Compound	Symmetry	Case	Functional	Remark	Formation energy [eV/atom]	measured
HfTiO4	I41/a	-	optB88-vdW	-	-3.65	HfTiO4 (orthorhombic alpha-PbO2 type, disordered, Pbcn): formation enthalpy -2034 kJ/mol (powder, 298 K, oxide-melt solution calorimetry with tabulated oxide enthalpies)
MoReS4	Cc, #9	sheet, 1-layer slab	r2SCAN+D3(BJ)	-	-0.65	-
scheelite-type lead tungstate	-	-	LAK	-	-2.26	formation enthalpy -1121 kJ/mol (298 K)
Cs2Mg2Br3I3	Pm, #6	-	PET-OMat-S (machine-learned potential)	-	-1.60	-
Zr2TiSi3O12	P2, #3	-	DFT (LDA)	-	-3.19	-
BaPbTiSnO6	Imm2, #44	-	revTPSS	doubtful: it includes the strain energy of another functional's geometry	-2.25	-
Sn7ZnO8	Cm, #8	-	SevenNet-0+D3(BJ) (machine-learned potential)	-	-1.36	-
AgInI2	I4/mcm, #140	-	DFT-PBEsol	-	-0.46	-
ordered W0.5Mo0.5	Ama2, #40	-	DFT-PBE	doubtful: it includes the strain energy of another functional's geometry	0.09	-
BiSbBr6	R3, #146	sheet, 1-layer slab	DFT (LDA)	doubtful: it includes the strain energy of another functional's geometry	-0.91	-
copper indium oxide (CuInO2)	P3m1, #156	-	DFT-PBEsol	-	-0.90	-
θ-TaN	P-6m2	-	r2SCAN+SOC	doubtful: it includes the strain energy of another functional's geometry	-1.33	TaN (phase not stated): formation enthalpy -58.2 kcal/mol (298 K)
CoNiGeSi	P21/m, #11	-	optB88-vdW	doubtful: it includes the strain energy of another functional's geometry	-0.31	-
InGa2AlSb2As2	Cm, #8	-	DFT (r2SCAN)	-	-0.33	-
InGaAlP3	P3m1, #156	-	DFT-PBEsol	-	-0.37	-
Cs2AgSbCl6 double perovskite	Fm-3m	-	DFT-PBEsol	-	-1.36	-